Calculations on a two-dimensional structure of GeBiGaSe4 with HSE06@PBE yield a calculated band gap of 0.99 eV.
Calculations on CaCu5-type SrCu5 with RPBE yield a calculated band gap of 0.00 eV.
Calculations on BaHfNCl [R3m] with revTPSS yield a calculated band gap of 0.15 eV.
Calculations on Al4AsSb3 [Cmmm] with rSCAN yield a calculated band gap of 0.00 eV.
Experiment gives Ti (P63/mmc) a band gap of 0 eV (a metal, no gap). With LAK, we obtain for hcp titanium a calculated band gap of 0.00 eV.
With HSE06 hybrid DFT, we obtain for In2GaSb3 [Imm2] (uniaxially strained by +3.6% along [100]) a calculated band gap of 0.34 eV.
Calculations on SnGeSi4N8 [Pm] (-1% (001) biaxial strain) with DFT (PBE) yield a calculated band gap of 2.70 eV.
With DFT (PBEsol), we obtain for Hf3ZrO8 [P-42m] (+1% (001) biaxial strain) a calculated band gap of 4.14 eV.
With DFT (PBE), we obtain for Zr2CN [P4/mmm] (+1.5% (100) biaxial strain) a calculated band gap of 0.00 eV.
With TPSS, we obtain for VPtTe4 [P2/m] a calculated band gap of 0.00 eV.
Calculations on Na2SnWO6 [R-3] (+1.5% (0001) biaxial strain, out-of-plane dimension fixed) with DFT (PBE) yield a calculated band gap of 2.62 eV.
Calculations on HfWO4 [P2_1/c] (uniaxially strained by +1% along [010]) with WC yield a calculated band gap of 0.00 eV.
When CsPbBr2Cl (alloy, Pnma) is measured, the band gap is 2.59 eV. With HSE06 hybrid DFT, we obtain for CsPbBr2Cl [P4/mmm] a calculated band gap of 1.92 eV.
With HSEsol, we obtain for PbHgSeTe [R3m] a calculated band gap of 0.58 eV.
Calculations on SnTi2O6 [C2] (+0.5% biaxial strain in the (001) plane) with B3LYP+D3(BJ)-ATM yield a calculated band gap of 5.57 eV.
Calculations on Na3OCl [Pm-3m] with PBEsol+D3(BJ) yield a calculated band gap of 2.22 eV.
As measured, unstrained LaGaO3 (Pnma) has a band gap of 4.4 eV. Calculations on rhombohedral lanthanum gallate (fixed GdGaO3 cell) with HSE06 hybrid DFT yield a calculated band gap of 5.51 eV.
Measurements on In0.5Al0.5P (zincblende random alloy, F-43m) find a smallest direct gap of 2.6 eV (film, low-temperature optical absorption). Calculations on InAlP2 [F-43m] with B3LYP yield a calculated band gap of 2.56 eV.
Calculations on TiTaCoAl3 [Amm2] (+1.5% (010) biaxial strain) with DFT (PBEsol) yield a calculated band gap of 0.00 eV.
With PBEsol+D3(BJ), we obtain for ZnCdSeTe [P3m1] (+1% (11-20) biaxial strain) (remark: doubtful: the gap is so narrow that the bands may be crossed or inverted) a calculated band gap of 0.14 eV.
Experimentally, Bi2Te3 (R-3m) has a band gap of 0.14 eV (300 K, optical absorption). With optB86b-vdW, we obtain for Bi2Te3 [R-3m] a calculated band gap of 0.22 eV.
Calculations on Hf2Sn2SeS7 [P1] with DFT (PBEsol) yield a calculated band gap of 0.24 eV.
With HSE06@PBE, we obtain for Na2TaNbO6 [R-3] a calculated band gap of 4.11 eV.
With HSE06@PBE, we obtain for Se2S [C2] (-3% (001) biaxial strain) a calculated band gap of 1.29 eV.
In the lab, PbSnO3 (Fd-3m) shows a band gap of 2.8 eV (powder, UV-vis diffuse reflectance). With DFT-LDA, we obtain for cubic perovskite lead metastannate a calculated band gap of 1.72 eV.
Calculations on InGaAlP3 [Cm] (at 1 GPa) with DFT (PBEsol) yield a calculated band gap of 1.45 eV.
Calculations on In2YAlN4 [I-4] with HSE06 hybrid DFT yield a calculated band gap of 2.24 eV.
Measurements on CoAs2 (P21/c) find a band gap of 0.35 eV (thermal gap, approximate). With r2SCAN+rVV10, we obtain for monoclinic cobalt diarsenide a calculated band gap of 0.22 eV.
Calculations on Ni2InSn [Fm-3m] with DFT (PBEsol) yield a calculated band gap of 0.00 eV.
With HSE06@PBE, we obtain for MgZrO3 [Cm] a calculated band gap of 4.94 eV.
Calculations on PbSi4C7 [P-6] (uniaxially strained by +1.5% along [1-100]) with HSE06@PBE yield a calculated band gap of 0.68 eV.
Calculations on TiWO5 [I4mm] (at 10 GPa) with HSE06 hybrid DFT yield a calculated band gap of 2.10 eV.